| compound | symmetry | case | theory | remark | result | measured |
|---|---|---|---|---|---|---|
| NbW2Si6 | Fmmm | +1% uniaxial strain along [001] | DFT-PBEsol | - | unit-cell parameter a 4.552 Å; lattice parameter b 7.913 Å; unit-cell parameter c 13.80 Å; volumetric mass density 8.405 g cm⁻³; average nearest-neighbor distance 2.626 Å; shortest W–X distance (X in the first shell) 2.627 Å | - |
| Fe | I4/mmm | +2.4% uniaxial strain along [001] | MACE-MPA-0 (machine-learned potential) | - | atomic volume 10.5 Å³ per atom | unstrained Fe (Im-3m): volume = 11.70 Å³/atom (8 K, diffraction) |
| MnRuCo2Ge2 | P-3m1 | - | PET-OMat-S (machine-learned potential) | - | B_0 183 GPa | - |
| In3N2As | Imm2 | - | DFT-PBEsol | - | atomic volume 18.9 Å³ per atom | - |
| tetragonal ZrO2 | - | biaxial ε_∥ = +3%, (001) plane | r2SCAN+SOC | - | E_strain 34.75 meV per atom; average in-plane stress (σ_xx + σ_yy)/2 (tensile > 0) 15.68 GPa | - |
| CaMg | Imma | - | MACE-MPA-0 (machine-learned potential) | - | ΔH_f 0.02 eV atom⁻¹ | - |
| ScBa2TaO6 | P4/mmm | ordered, space group P4/mmm, 67% unlike pairs | DFT-HSE06 | doubtful: it includes the strain energy of another functional's geometry | energy per atom referenced to the Pmm2 atomic arrangement -38.53 meV per atom | - |
| NbAs | I41md | +1% biaxial strain in the (110) plane | SCAN | - | atomic volume 17.8 Å³ per atom | unstrained NbAs (I41md): volume = 17.39 Å³/atom (diffraction) |
| Mg4SSeTe2 | Aem2 | - | r2SCAN+rVV10 | doubtful | harmonic mean of the directional hole effective masses 0.723 m_0 | - |
| BaPbHfZrO6 | Pmmm | biaxial ε_∥ = +3%, (001) plane | PET-OMat-S (machine-learned potential) | - | E_strain 22.86 meV per atom; average in-plane stress (σ_xx + σ_yy)/2 (tensile > 0) 7.883 GPa | - |
| KScZr2O6 | P4/mmm | - | DFT-PBEsol | - | atomic volume 13.3 Å³ per atom | - |
| SnGeSi2O8 | Imm2 | biaxial ε_∥ = +2%, (001) plane | DFT-PBEsol | - | unit-cell parameter a 6.286 Å; lattice parameter b 6.441 Å; unit-cell parameter c 5.697 Å; volumetric mass density 5.406 g cm⁻³; average nearest-neighbor distance 1.806 Å; shortest O–X distance (X in the first shell) 1.755 Å | - |
| AuAgCd2 | Pmm2 | - | DFT-PBEsol | - | DOS(E_F) 0.252 states/eV per atom; Fermi velocity averaged over the Fermi surface 13.31 10⁵ m/s | - |
| cubic perovskite MgTiO3 | - | at a pressure of 8 GPa | BLYP | - | atomic volume 11.1 Å³ per atom | MgTiO3 (R-3) at ambient pressure: volume = 10.26 Å³/atom (diffraction) |
| Hg2STe | Pmmn | - | DFT (LDA) | - | ΔH_f -0.23 eV atom⁻¹ | - |
| CuGaCl4 | Cmmm | at a pressure of 8 GPa | rev-vdW-DF2 | - | theoretical energy gap 0.28 eV | - |
| B2 YZn | - | - | DFT-PBE | - | electronic DOS in a window of about ±0.2 eV centered on the Fermi energy 1.132 states/eV per atom; Fermi velocity averaged over the Fermi surface 2.947 10⁵ m/s | - |
| D022 TiAl3 | - | at a pressure of 1.5 GPa | DFT (LDA) | - | atomic volume 15.0 Å³ per atom | - |
| HfCrAs4 | Cm | - | PET-OMat-S (machine-learned potential) | - | min. optical phonon freq. at Γ (imag. as negative) 105.8 cm⁻¹ | - |
| Cd5S4Te | R-3m | - | PET-MAD-S 1.6 (machine-learned potential) | - | G_Hill 30.18 GPa; VRH Young's modulus 79.69 GPa; elastic stiffness c11 110.5 GPa; elastic stiffness c12 56.57 GPa; elastic stiffness c13 53.31 GPa; elastic stiffness c33 118.2 GPa | - |
| cubic AlP | - | - | PBE+D3 | - | ΔH_f -0.64 eV atom⁻¹ | formation enthalpy = -164.5 kJ/mol (298 K, relative to white phosphorus) |
| Ti2W2AlC3 | P3m1 | +0.5% biaxial strain in the (0001) plane | DFT-r2SCAN | - | atomic volume 12.0 Å³ per atom | - |
| wurtzite BeS | P63mc | at a pressure of 5 GPa | HSE06@PBE | - | theoretical E_g (direct) 6.278 eV | - |
| La2Zn17 | R-3m | +2.25% axial strain in the [1-100] direction | PET-OMat-S (machine-learned potential) | - | atomic volume 17.1 Å³ per atom | unstrained La2Zn17 (R-3m): volume = 16.89 Å³/atom (diffraction) |